First-principles data

hybrid DFT (HSE06) run on Zn3Se2Te (Imm2) finished: E_f = -0.77 eV per atom
PET-MAD-S 1.6 (machine-learned potential) run on Y2CdCu (P4/mmm) finished: E_f = -0.27 eV per atom
DFT-PBEsol run on Sc2S (P4/nmm), +1.5% biaxial strain in the (100) plane, other dimensions held (remark: without LO-TO splitting) finished: maximum zone-center phonon frequency (no LO-TO splitting) = 356 cm^-1
rev-vdW-DF2 run on In3Sc2Os (P4/mmm) finished: E_f = -0.30 eV per atom
PET-OMat-S (machine-learned potential) run on InGa3AlN5 (R3m), -0.8% biaxial strain parallel to (0001) finished: lowest zone-centre optic mode frequency (negative when imaginary) = 69.75 cm^-1
SevenNet-0 (machine-learned potential) run on Hf3Zr2TiAu3Cu3 (Cmm2) finished: V/N = 17.9 Å3/atom
LAK run on AuScS2 (R-3m), lattice parameters set to AuAlS2 values finished: computed E_g (direct) = 2.095 eV
DFT-PBEsol run on K2PbSnP2 (P3m1) finished: bulk modulus K = 28 GPa
B3LYP run on Hf3PtS3Se5 (P3m1) finished: computed E_g (direct) = 1.997 eV
r²SCAN+rVV10 run on kesterite Cu2ZnSnSe4, at 4.5 GPa finished: V/N = 21.5 Å3/atom; vs expt.: Cu2ZnSnSe4 (I-42m) at ambient pressure: volume 22.93 Å³/atom (diffraction)
PET-OMat-S (machine-learned potential) run on Hf2WC3 (P-3m1) finished: Voigt–Reuss–Hill shear modulus = 185.0 GPa, VRH Young's modulus = 452.7 GPa, c11 = 506.5 GPa, c12 = 144.8 GPa, c13 = 166.0 GPa, c33 = 488.0 GPa
DFT (r2SCAN) run on Pb4MgSe4Te (Imm2), lattice parameters set to Hg4MgSe4Te values finished: lowest zone-centre optic mode frequency (negative when imaginary) = -78.54 cm^-1
WC run on BaMgC2N4 (P2/m) finished: computed band gap E_g = 2.62 eV
DFT (r2SCAN) run on Cd2Hg2SeTe3 (R3m) finished: lowest zone-centre optic mode frequency (negative when imaginary) = 16.58 cm^-1
DFT-PBEsol run on Al4RhNi (I422) finished: ρλ figure of merit for basal-plane transport = 7.181 10⁻¹⁶ Ω m², ρ_0λ along c = 15.02 10⁻¹⁶ Ω m², Poisson's ratio (Voigt–Reuss–Hill average) = 0.333
DFT-PBEsol run on CaMg2ZnBi2N6 (P1) finished: transverse acoustic velocity v_T in polycrystalline form = 2.614 km s⁻¹, Debye temperature derived from elastic moduli = 353.3 K
DFT-PBEsol run on Ta7Pt (I4/mmm), uniaxial strain ε = -1% along [100] finished: lowest zone-centre optic mode frequency (negative when imaginary) = 103.9 cm^-1
DFT-PBEsol run on In5P2As3 (Imm2) finished: Voigt–Reuss–Hill shear modulus = 28.54 GPa, VRH Young's modulus = 73.83 GPa, Poisson's ratio (Voigt–Reuss–Hill average) = 0.293, empirically estimated Vickers hardness = 4.309 GPa, polycrystalline longitudinal sound velocity = 4.298 km s⁻¹, transverse acoustic velocity v_T in polycrystalline form = 2.323 km s⁻¹
v2-sregTM run on RbAg2CuS2 (I4/mmm) finished: computed E_g (direct) = 1.124 eV
hybrid DFT (HSE06) run on MnFeNi4Cu2N2 (I4/mmm) (remark: not the ground state; doubtful) finished: V/N = 11.2 Å3/atom
optB86b-vdW run on Be2Cd3STe4 (Imm2) (remark: doubtful: it includes the strain energy of another functional's geometry) finished: E_f = -0.44 eV per atom
DFT (r2SCAN) run on tetragonal BaO2, +1.5% [001] uniaxial strain, lateral dimensions fixed (remark: without LO-TO splitting) finished: maximum zone-center phonon frequency (no LO-TO splitting) = 898 cm^-1; vs expt.: unstrained BaO2 (I4/mmm): highest zone-centre phonon 843 cm⁻¹ (powder, Raman)
r²SCAN+rVV10 run on CaMgVI6 (P312), +2% biaxial strain in the (0001) plane finished: net spin moment = 0.33 Bohr magnetons per atom
AM05 run on Ti4ZnInN2 (P-6m2) (remark: doubtful: it includes the strain energy of another functional's geometry) finished: E_f = -1.23 eV per atom